According to DFT-PBEsol, LiScS2 [R-3m] has a cell volume per atom of 17 Å³/atom.
At the PET-OMat-S (machine-learned potential) level, GaCa [Cmcm] shows a cell volume per atom of 26 Å³/atom.
At the DFT-PBEsol level, TaTi2VO8 [Pmmm] shows a cell volume per atom of 11 Å³/atom.
At the DFT-PBEsol level, Al2Ti4CN [P-3m1] (at p = 10 GPa) shows a cell volume per atom of 13 Å³/atom.
According to DFT (LDA), SnTiPb2O6 [P4mm] (remark: doubtful: it relaxed to a cell whose proportions differ from the given one's by over 8%) has a cell volume per atom of 13 Å³/atom.
At the r2SCAN+D3(BJ)-ATM level, RuWO4 [P-6m2] (remark: doubtful) shows a cell volume per atom of 12 Å³/atom.
According to DFT-r2SCAN, GaP [R-3m] (-0.75% biaxial strain in the (0001) plane) has a cell volume per atom of 20 Å³/atom. Measurements on unstrained GaP (F-43m) find a volume of 20.24 Å³/atom (diffraction).
At the rev-vdW-DF2 level, h-boron nitride [P63/mmc] shows a cell volume per atom of 9 Å³/atom. In experiments on it, the volume is 9.04 Å³/atom (diffraction).
At the PET-MAD-S 1.6 (machine-learned potential) level, lead zirconate [Amm2] shows a cell volume per atom of 15 Å³/atom. Experiment gives it a volume of 14.36 Å³/atom (diffraction).
According to PET-OMat-S (machine-learned potential), MnFePtNi [P4mm] has a cell volume per atom of 13 Å³/atom.
At the Tersoff (force field) level, Si2C3 [I-4m2] (+1.2% axial strain in the [001] direction) shows a cell volume per atom of 10 Å³/atom.
According to MACE-MPA-0 (machine-learned potential), PbCrO4 [Cmmm] has a cell volume per atom of 12 Å³/atom. Experimentally, PbCrO4 (P21/c) has a volume of 14.62 Å³/atom (diffraction).
At the DFT-PBE level, TiTaN2 [R-3m] shows a cell volume per atom of 10 Å³/atom.
At the PET-OMat-S (machine-learned potential) level, Ga3P2As [I-4m2] shows a cell volume per atom of 22 Å³/atom.
According to DFT-PBE, ZrHfSe4 [Pmmn] has a cell volume per atom of 24 Å³/atom.
According to SevenNet-l3i5 (machine-learned potential), CuNa3O3 [P42/mnm] has a cell volume per atom of 14 Å³/atom. In the lab, CuNa3O3 (Cmce) shows a volume of 12.85 Å³/atom (diffraction).
At the DFT-PBE level, NbBi [I41md] (-0.8% biaxial strain in the (001) plane) shows a cell volume per atom of 23 Å³/atom.
At the DFT (LDA) level, SrGa2 [P6/mmm] shows a cell volume per atom of 24 Å³/atom.
According to DFT-PBE, MgPb2SSe2 [Immm] (under biaxial strain of +2% in the (010) plane) has a cell volume per atom of 28 Å³/atom.
At the SevenNet-0 (machine-learned potential) level, SnHfO4 [P-4m2] (at p = 5 GPa) shows a cell volume per atom of 11 Å³/atom.
According to DFT-PBEsol, C15 V2Zr [Fd-3m] (under biaxial strain of +2.4% in the (001) plane) has a cell volume per atom of 16 Å³/atom. In the lab, unstrained V2Zr (Fd-3m) shows a volume of 17.09 Å³/atom (diffraction).
According to PBE+SOC, InAu3 [Pm-3m] has a cell volume per atom of 19 Å³/atom. Experiment gives InAu3 (Pmmn) a volume of 17.98 Å³/atom (diffraction).
At the SevenNet-l3i5 (machine-learned potential) level, spinel GeFe2O4 shows a cell volume per atom of 11 Å³/atom. Measurements on it find a volume of 10.63 Å³/atom (diffraction).
At the PET-OMat-S (machine-learned potential) level, AlBSb2 [R3m] (at p = 3 GPa) shows a cell volume per atom of 23 Å³/atom.